First-principles data

According to r2SCAN+D3(BJ), Ta incorporated on the Sn sublattice (TaSn) (site 1 of 2) in SnZrS4 [#1] (1 out of 4) has a unit-cell parameter a of 3.661 angstrom, a b of 6.370 angstrom, a c-axis lattice parameter of 12.36 angstrom, a ⟨d⟩ from the doped site to its 6 NNs of 2.468 angstrom and a relative change in volume per atom of -1.294 %.
At the DFT-r2SCAN level, P incorporated on the N sublattice (P_N) (site 2 of 3) in V2Ti6CN3 [#8] (P doping level: 16.7%) shows a unit-cell parameter a of 9.804 angstrom, a b of 4.113 angstrom, a c-axis lattice parameter of 8.526 angstrom, a ⟨d⟩ from the doped site to its 6 NNs of 2.263 angstrom and a relative change in volume per atom of 4.850 %.
At the DFT-PBEsol level, Sc incorporated on the Pu sublattice (ScPu) in AlCoPu [#189] (1 out of 9) (remark: doubtful) shows a unit-cell parameter a of 6.558 angstrom, a c-axis lattice parameter of 3.908 angstrom, a ⟨d⟩ from the doped site to its 15 NNs of 3.054 angstrom and a relative change in volume per atom of -1.080 %.
According to DFT-r2SCAN, Nb5Te4 [#87] has a unit-cell parameter a of 10.36 angstrom and a c-axis lattice parameter of 3.736 angstrom. In experiments on Nb5Te4 (I4/m), a = 10.231, c = 3.719 Å (diffraction).
At the DFT-r2SCAN level, As incorporated on the Ge sublattice (AsGe) in PdHf2Ge2 [#127] (1 out of 12) shows a unit-cell parameter a of 6.609 angstrom, a c-axis lattice parameter of 3.981 angstrom, a ⟨d⟩ from the doped site to its 9 NNs of 2.725 angstrom and a relative change in volume per atom of -0.007 %.
At the DFT-r2SCAN level, Be incorporated on the Cr sublattice (BeCr) (12-fold site) in Cr23C6 [#225] (1 out of 23) shows a unit-cell parameter a of 10.45 angstrom, a ⟨d⟩ from the doped site to its 12 NNs of 2.497 angstrom and a relative change in volume per atom of -0.864 %.
According to DFT-r2SCAN, palladium(III) oxide [#65] has a unit-cell parameter a of 7.364 angstrom, a b of 10.07 angstrom and a c-axis lattice parameter of 3.073 angstrom.
According to DFT-r2SCAN, Sn incorporated on the As sublattice (SnAs) in GaIn3P2As2 [#42] (1 out of 8) has a unit-cell parameter a of 8.337 angstrom, a b of 8.324 angstrom, a c-axis lattice parameter of 11.96 angstrom, a ⟨d⟩ from the doped site to its 4 NNs of 2.715 angstrom and a relative change in volume per atom of 1.494 %.
At the r2SCAN+rVV10 level, C substituting for O in α-SnO [P4/nmm] (1 in 16) shows a unit-cell parameter a of 3.791 angstrom, a c-axis lattice parameter of 4.711 angstrom, a ⟨d⟩ from the doped site to its 4 NNs of 2.163 angstrom and a relative change in volume per atom of -1.138 %.
At the DFT-r2SCAN level, HfNiP2 [#129] shows a unit-cell parameter a of 3.578 angstrom and a c-axis lattice parameter of 8.836 angstrom.
According to DFT-HSE06, Bi substituting for Sc in MgScInS4 [Imma] (1 in 4) has a unit-cell parameter a of 7.584 angstrom, a b of 7.643 angstrom, a c-axis lattice parameter of 10.77 angstrom, a ⟨d⟩ from the doped site to its 6 NNs of 2.760 angstrom and a relative change in volume per atom of 2.369 %.
At the DFT-r2SCAN level, Mn incorporated on the Au sublattice (MnAu) in Rb4Au2SbBi [#38] (1 out of 8) shows a unit-cell parameter a of 6.902 angstrom, a b of 11.11 angstrom, a c-axis lattice parameter of 8.096 angstrom, a ⟨d⟩ from the doped site to its 2 NNs of 2.687 angstrom and a relative change in volume per atom of -0.290 %.
At the DFT-PBEsol level, Bi2In6Ni [#157] shows a unit-cell parameter a of 7.946 angstrom and a c-axis lattice parameter of 4.118 angstrom.
According to DFT-r2SCAN, Ag5ZnIn [P4/mmm] has a unit-cell parameter a of 4.261 angstrom and a c-axis lattice parameter of 7.105 angstrom.
At the DFT-r2SCAN level, Mg2Cd2ZnTe5 [I-4m2] shows a unit-cell parameter a of 4.541 angstrom and a c-axis lattice parameter of 32.29 angstrom.
According to DFT-PBEsol, Ni6PtCo [#187] has a unit-cell parameter a of 5.010 angstrom and a c-axis lattice parameter of 4.086 angstrom.
At the DFT-r2SCAN level, indium antimonate [#65] shows a unit-cell parameter a of 6.667 angstrom, a b of 6.969 angstrom, a c-axis lattice parameter of 3.188 angstrom, a mass per unit volume of 6.740 g/cm3, an avg. NN distance r_NN of 2.004 angstrom and an average distance from Sb to its 6 nearest neighbors of 2.007 angstrom. As measured, InSbO4 (tetragonal, P42/mnm) has a density of 6.89 g/cm³ (calculated from lattice parameters).
According to DFT-r2SCAN, Rh2Mg2Sr [#139] has a unit-cell parameter a of 4.347 angstrom and a c-axis lattice parameter of 11.11 angstrom.
At the DFT-r2SCAN level, Ge incorporated on the Ga sublattice (GeGa) (next to 4 Sb) in ordered GaP0.2Sb0.8 [#82] (1 out of 20) shows a unit-cell parameter a of 9.495 angstrom, a c-axis lattice parameter of 6.015 angstrom, a ⟨d⟩ from the doped site to its 4 NNs of 2.672 angstrom and a relative change in volume per atom of 1.125 %.
According to DFT-HSE06, AlYCO [#166] has a unit-cell parameter a of 3.452 angstrom, a c-axis lattice parameter of 30.85 angstrom, a mass per unit volume of 4.502 g/cm3, an avg. NN distance r_NN of 2.035 angstrom and a minimum interatomic distance of 1.815 angstrom.
At the DFT-r2SCAN level, Sb substituting for Ge in Ti5Ge3 [P-31m] (1 in 18) shows a unit-cell parameter a of 7.574 angstrom, a c-axis lattice parameter of 5.207 angstrom, a ⟨d⟩ from the doped site to its 11 NNs of 2.831 angstrom and a relative change in volume per atom of 0.989 %.
At the DFT-r2SCAN level, YPd2Si [Pnma] shows a unit-cell parameter a of 7.335 angstrom, a b of 6.931 angstrom, a c-axis lattice parameter of 5.514 angstrom, a mass per unit volume of 7.814 g/cm3, an avg. NN distance r_NN of 2.600 angstrom and a minimum interatomic distance of 2.479 angstrom.
According to DFT-r2SCAN, BiLa4P2Te [#10] has a unit-cell parameter a of 7.669 angstrom, a b of 4.430 angstrom, a c-axis lattice parameter of 7.833 angstrom, a mass per unit volume of 6.298 g/cm3, an avg. NN distance r_NN of 3.096 angstrom and an average distance from P to its 6 nearest neighbors of 3.041 angstrom.
At the DFT-HSE06 level, F incorporated on the O sublattice (FO) (5-fold site) in CoAuNa2O4 [#38] (1 out of 16) (remark: not the ground state) shows a unit-cell parameter a of 5.673 angstrom, a b of 3.662 angstrom, a c-axis lattice parameter of 11.13 angstrom and a relative change in volume per atom of 0.701 %.